First-principles data

Cl$_{6}$I$_{2}$In$_{3}$U (space group C2/m) by r²SCAN+U → electron effective mass m* 0.63 mₑ
InTe$_{6}$Y$_{3}$ (space group Cmc2$_{1}$) by r²SCAN + spin-orbit coupling → r2SCAN+SOC band gap 0.90 eV
A-site-ordered perovskite BiCr$_{4}$Cu$_{3}$O$_{12}$ by r²SCAN+U → abs. cross section per particle volume (small sphere in water, 400–700 nm) 5.8 μm²/μm³, abs. cross section per particle volume (small sphere in water, 700–1350 nm) 6.2 μm²/μm³
CsIn2Cl3 (space group Pmc21) by r²SCAN+rVV10 shifted to the HSE06 gap → refractive index n along [100] at λ = 589 nm 2.47, refractive index n$_{b}$ at 589 nm 2.41, c-axis refractive index at 589 nm 2.18
RaCdF4 (space group Cmc21) by r2SCAN → energy above the ground-state hull 17 meV per atom, cohesive energy E$_{c}$ 4.28 eV/atom, density 6.43 g/cm3, formation energy E$_{f}$ calculated with spin–orbit coupling (SOC) -3.263 eV/atom
Al$_{5}$CoCr (space group P4/mmm) by r2SCAN → minimum cobalt–aluminum bond distance d$_{min}$ 2.41 Å, minimum Al–Al interatomic distance 2.60 Å, minimum chromium–aluminum bond distance d$_{min}$ 2.75 Å
CaAuSi2 (space group P21/m) by r2SCAN → interband part of Im ε(ω) at a photon energy of 0.5 eV 5.6, interband part of Im ε(ω) at a photon energy of 0.75 eV 5.2, interband part of Im ε(ω) at a photon energy of 1 eV 11, interband part of Im ε(ω) at a photon energy of 1.25 eV 17, interband part of Im ε(ω) at a photon energy of 1.5 eV 16, interband part of Im ε(ω) at a photon energy of 2 eV 20
(NH$_{4}$)$_{3}$KCu$_{2}$Cl$_{8}$·4H$_{2}$O (space group P$\bar{4}$) by r²SCAN+U+rVV10 → formation energy -0.91 eV/atom
CaCuScSe$_{3}$ (space group P2$_{1}$/m) by r2SCAN → elastic stiffness C11 76.0 GPa, elastic stiffness C12 29.8 GPa, elastic stiffness C13 51.9 GPa, elastic stiffness C22 131 GPa, elastic stiffness C23 35.7 GPa, elastic stiffness C33 81.2 GPa
Ag$_{2}$BaF$_{4}$ (space group I4$_{1}$/a) by r²SCAN + spin-orbit coupling → valence-band spin splitting 0.00 meV, linear-in-k valence-band spin-splitting parameter 0.00 eV Å, CB spin splitting 0.00 meV, SOC-induced spin-splitting parameter α (conduction band) 0.00 eV Å
Ag3Zn2 (space group Immm) by r2SCAN → mean net atomic charge of Ag from Bader analysis -0.20 e, mean net atomic charge of Zn from Bader analysis 0.30 e
Ca$_{3}$GaIn$_{2}$Mg$_{3}$ (space group P$\bar{6}$2m) by r2SCAN → optical reflectivity R at 450 nm 62 %, optical reflectivity R at 550 nm 59 %, optical reflectivity R at 633 nm 66 %, optical reflectivity R at 650 nm 66 %
Mn$_{2}$TiV$_{6}$ (space group C2/m) by r2SCAN → elastic stiffness C46 -3.8 GPa
Cs2TeS2 (space group Cmc21) by r²SCAN+rVV10 → density of states effective mass for electrons 1.4 mₑ, conduction band effective density of states N$_{c}$ at 300 K 4.3e+19 cm^-3, splitting between the lowest and second-lowest conduction bands 0.25 eV, hole mass 2.9 mₑ, hole DOS mass m$_{dh}$ 3.7 mₑ, VB effective density of states at 300 K 1.8e+20 cm^-3
CuGeTm (space group P6$_{3}$/mmc) by r2SCAN → Ge quadrupolar coupling constant C$_{Q}$ (absolute value) 4.34 MHz, highest pure quadrupole resonance frequency of germanium 0.723 MHz
perovskite cadmium titanium oxide (space group Pnma) by HSE06 → calculated E$_{g}$^dir 3.73 eV, calculated band gap including spin-orbit coupling 3.72 eV [measured: band gap 2.8 eV (powder, diffuse reflectance)]